Calculated properties

[HSE06] cubic barium disilicide, +1.5% uniaxial strain parallel to [001] (remark: without LO-TO splitting): highest-frequency Γ mode without LO–TO splitting = 365 cm-1; vs expt.: BaSi2 (orthorhombic, Pnma): highest zone-centre phonon = 486 cm⁻¹ (film, Raman microscopy)
[LDA] rhombohedral CaFeBiHfO₆ (R3) (remark: not the ground state; doubtful: it includes the strain energy of another functional's geometry): formation enthalpy = -2.47 eV per atom
[PET-OMat-S (machine-learned potential)] rock-salt calcium telluride, (001) plane strained biaxially by -1.2%: mean phonon thermal conductivity κph at a temperature of 300 K = 9.595 W m⁻¹ K⁻¹, in-plane (⊥ c) lattice thermal conductivity at 300 K = 10.29 W m⁻¹ K⁻¹, lattice contribution to the c-axis thermal conductivity at 300 K = 8.195 W m⁻¹ K⁻¹, isotropic average of the lattice thermal conductivity tensor at 300 K in the absence of isotopic disorder = 9.969 W m⁻¹ K⁻¹
[rVV10] tetragonal Nb₂Mo₂VCr₃C₄ (I4mm) (remark: doubtful: it includes the strain energy of another functional's geometry): NbMoCr₂C₂–NbMoV₂C₂ mixing energy (P4mm endmembers as reference) = -12.88 meV atom⁻¹
[PBEsol] orthorhombic In₄GaN₅ (Imm2): V/N = 14.6 Å³/atom
[PBEsol] trigonal CdZn₅S₅Se (P3m1): formation enthalpy = -0.75 eV per atom
[PBEsol] orthorhombic MgHgSe₂ (Pmn2₁): formation enthalpy = -0.70 eV per atom
[PBEsol] rhombohedral NaIrSSe (R3m): bulk elastic modulus = 68 GPa